Calculations on 2H-GeC(10-10) surface (14.0 Å layer with hydrogen surface passivation) with PBE+D3(BJ) yield an electron affinity (EA) of 1.83 eV.

Calculations on the (010) surface of TaVO5 in P21/m (5.6 Å film) with GGA-PBEsol yield an electron affinity (EA) of 4.87 eV.

Calculations on beta-Si3N4(0001) surface (slab thickness = 4.4 Å) with HSE06@PBE yield an electron affinity (EA) of 4.15 eV. Experiment gives Si3N4 (amorphous) an electron affinity of 2.1 eV.

Calculations on a (11-20)-oriented slab of In2PSb (approximately 9 Å thick, {110} in cubic notation, with bismuth replacing the outermost antimony) with revPBE+D3(BJ) yield an electron affinity (EA) of 3.61 eV.

With GGA-PBE, we obtain for Si-I(001) surface (4.1 Å layer with hydrogen surface passivation) an electron affinity (EA) of 3.36 eV.

Calculations on InBP2(11-20) surface in P3m1 (slab thickness = 3.7 Å) with GGA-PBE yield an electron affinity (EA) of 4.36 eV.

Calculations on GeSiO4(110) surface in C2221 (slab thickness = 10.2 Å) with PW91 yield an electron affinity (EA) of 4.44 eV.

Calculations on zinc-blende AlAs(110) surface in F-43m (slab thickness = 16.2 Å) with PBE+D3(BJ) yield an electron affinity (EA) of 4.34 eV. In the lab, AlAs (zincblende, F-43m) shows an electron affinity of 3.51 eV (298 K).

With LDA, we obtain for a (10-10)-oriented slab of ZnO (around 11 Å in thickness) an electron affinity (EA) of 5.38 eV.

Calculations on a 2D slab of MoSe2 with GGA-PBEsol yield an electron affinity (EA) of 3.77 eV.

Calculations on a 2D slab of ε-InSe (layer number N = 1) with optB86b-vdW yield an electron affinity (EA) of 4.54 eV. Measurements on InSe (layered, R3m) find an electron affinity of 4.45 eV (few layers).

Calculations on a sheet of SnGeSb4Se8 with GGA-PBEsol yield an electron affinity (EA) of 4.88 eV.